Benchmark for BeBr2 (Ibam)

Formation energy: calculated: HSE06 hybrid DFT -1.167 eV/atom; PBE+D3(BJ) -1.178 eV/atom; BEEF-vdW -1.029 eV/atom; r2SCAN meta-GGA -1.162 eV/atom; LAK -1.092 eV/atom; optB88-vdW -1.064 eV/atom; PBE0 -1.164 eV/atom; DFT (PBE) -1.043 eV/atom; optB86b-vdW -1.027 eV/atom; MS2 -1.085 eV/atom; revPBE+D3 -0.914 eV/atom; DFT-LDA -0.994 eV/atom; PET-OMAD-S+D3(BJ) (machine-learned potential) -1.217 eV/atom; PET-OMat (a learned potential that was trained on PBE), at its own relaxed structure and not DFT's -1.056 eV/atom | experiment: -88.4 kcal/mol, or -1.28 eV/atom (formation enthalpy, 298 K); -355.7 kJ/mol, or -1.229 eV/atom (formation enthalpy, powder, 298.15 K, evaluated thermochemical table); -369.7 kJ/mol, or -1.277 eV/atom (formation enthalpy, 298 K); -353.5 kJ/mol, or -1.221 eV/atom (formation enthalpy, 298.15 K)
Cohesive energy: calculated: diffusion Monte Carlo, on the r2SCAN+rVV10 structure 3.26 eV/atom; AFQMC, on the r2SCAN+rVV10 structure 3.32 eV/atom; RPA, on the r2SCAN+rVV10 structure 3.07 eV/atom; r2SCAN+rVV10 3.42 eV/atom; diffusion Monte Carlo on cohesion (with LDA's fixed nodes) 3.3 eV/atom; r2SCAN meta-GGA 3.31 eV/atom | experiment: 220.1 kcal/mol, or 3.181 eV per atom; 3.13 eV per atom (heats of formation); 208.2 kcal/mol, or 3.009 eV per atom (298 K)
Volume: calculated: DFT (PBE) 35.9 Å³/atom; BEEF-vdW 30.3 Å³/atom; HSEsol 29.94 Å³/atom; r2SCAN meta-GGA 28.71 Å³/atom; optB86b-vdW 26.24 Å³/atom; DFT (PBEsol) 29.18 Å³/atom; DFT-LDA 24.36 Å³/atom; SCAN 27.86 Å³/atom; HSE06 hybrid DFT 34.35 Å³/atom; rev-vdW-DF2 26.03 Å³/atom; r2SCAN+D3(BJ) 26.4 Å³/atom; PET-MAD-S 1.6+D3(BJ) (machine-learned potential) 26.55 Å³/atom; PBE+D3(BJ) 26.29 Å³/atom; PBE0 35.37 Å³/atom | experiment: 26.77 Å³/atom (diffraction)
Density: calculated: r2SCAN+D3(BJ) 3.539 g/cm³; PBE+D3(BJ) 3.554 g/cm³; r2SCAN+rVV10 3.57 g/cm³; HSE06+D3 3.61 g/cm³ | experiment: 3.465 g/cm³ (orthorhombic, 298 K); 3.47 g/cm³ (298 K); 3460 kg/m³, or 3.46 g/cm³ (293 K)
Highest zone-center phonon (calculated without LO-TO splitting): calculated: MACE-MPA-0+D3(BJ) (machine-learned potential) 603.5 cm⁻¹; r2SCAN+rVV10 596 cm⁻¹; PET-OMAD-S+D3(BJ) (machine-learned potential) 604 cm⁻¹; PBE+D3(BJ) 590.3 cm⁻¹; r2SCAN+D3(BJ) 598.1 cm⁻¹; rev-vdW-DF2 581.4 cm⁻¹ | experiment: 585 cm⁻¹ (powder, Raman spectroscopy)